First-principles data

With PBEsol, we obtain for Ca2NI [P63/mmc] (+2% biaxial strain in the (10-10) plane) a volume of 22.7 Å³/atom.
With AM05, we obtain for rhombohedral Cd4HgS5 [R3m, rhombohedral] (P = 8 GPa) a volume of 22.8 Å³/atom.
With TM, we obtain for orthorhombic TaRuRhCu [Pmmm, orthorhombic] a volume of 14.0 Å³/atom.
Calculations on monoclinic MgCd3OTe3 [Pm, monoclinic] with PBEsol yield a volume of 27.8 Å³/atom.
Calculations on orthorhombic CsNaLi4AsP [Pmm2, orthorhombic] with PBEsol yield a volume of 22.5 Å³/atom.
Calculations on rhombohedral Al5PBi2Sb2 [R3m, rhombohedral] with HISS yield a volume of 28.1 Å³/atom.
With PET-OMAD-S (machine-learned potential), we obtain for YCuSnS3 [P21/m] a volume of 20.7 Å³/atom.
Calculations on Ti2AlN [P63/mmc] with optB88-vdW yield a volume of 13.2 Å³/atom.
Calculations on tetragonal Hf2Ti2CN3 [P4mm, tetragonal] with PET-OMat-S (machine-learned potential) yield a volume of 11.0 Å³/atom.
Calculations on K2AgSb [Cmcm] (-0.75% uniaxial strain along [100]) with HSE06 yield a volume of 34.8 Å³/atom. Experimentally, unstrained K2AgSb (C2221) has a volume of 33.97 Å³/atom (diffraction).
With vdW-DF-C09, we obtain for NaLi2Lu3S6 [C2/m] a volume of 19.7 Å³/atom.
Calculations on tetragonal PbHg2ZnS4 [I-42m, tetragonal] with r²SCAN yield a volume of 26.0 Å³/atom.
With r²SCAN, we obtain for tetragonal Y3Pd2Cu [P4/mmm, tetragonal] a volume of 21.2 Å³/atom.
Calculations on HfPt2Au [P4/mmm] with PBEsol yield a volume of 16.5 Å³/atom.
Calculations on orthorhombic TiGeO4 [Cmmm, orthorhombic] with r²SCAN yield a volume of 9.9 Å³/atom.
With optB86b-vdW, we obtain for rhombohedral AcAlF6 [R-3m, rhombohedral] (P = 8 GPa) a volume of 11.5 Å³/atom.
With PET-OMAD-S (machine-learned potential), we obtain for cubic WAl [Fd-3m, cubic] a volume of 15.0 Å³/atom.
Calculations on tetragonal PdAuAgCu [I-4m2, tetragonal] with PET-OMat-S (machine-learned potential) yield a volume of 15.7 Å³/atom.
Calculations on tetragonal Mo2NbRu2Cu [P4mm, tetragonal] with HSE06 yield a volume of 14.6 Å³/atom.
With SevenNet-l3i5 (machine-learned potential), we obtain for rhombohedral SbTlF6 [R-3, rhombohedral] a volume of 23.0 Å³/atom.
With LDA, we obtain for RuRh [P-6m2] a volume of 13.2 Å³/atom.
With LDA, we obtain for Zr2CSb [P63/mmc] a volume of 17.2 Å³/atom.
With PBEsol, we obtain for hexagonal Mn3Pb [P63/mmc, hexagonal] a volume of 14.0 Å³/atom.
Calculations on rhombohedral SrCrF6 [R-3, rhombohedral] with PET-OMat-S (machine-learned potential) (remark: doubtful: it relaxed to a cell whose proportions differ from the given one's by over 8%) yield a volume of 18.1 Å³/atom. In the lab, SrCrF6 (R-3m) shows a volume of 12.52 Å³/atom (diffraction).
With MACE-MPA-0 (machine-learned potential), we obtain for tetragonal Nb4VCrMn6 [I4/mmm, tetragonal] a volume of 13.6 Å³/atom.
Calculations on MgZrRuAu [P4mm] with TM yield a volume of 17.3 Å³/atom.
Calculations on rhombohedral LiGePSe [R3m, rhombohedral] with HSE12s yield a volume of 21.3 Å³/atom.
With r2SCAN+rVV10, we obtain for B2 AuMg [Pm-3m, cubic] a volume of 17.3 Å³/atom. Experimentally, it has a volume of 17.48 Å³/atom (diffraction).
With PBEsol, we obtain for CsK2Au3 [P4/mmm] a volume of 31.1 Å³/atom.
Calculations on monoclinic TaTiW2 [P2/m, monoclinic] with PBEsol yield a volume of 16.1 Å³/atom.
With HSE06, we obtain for tetragonal Zr2AuCu [I4/mmm, tetragonal] a volume of 18.5 Å³/atom.
Calculations on tetragonal Na2SbO3F [I4mm, tetragonal] with r²SCAN yield a volume of 13.0 Å³/atom.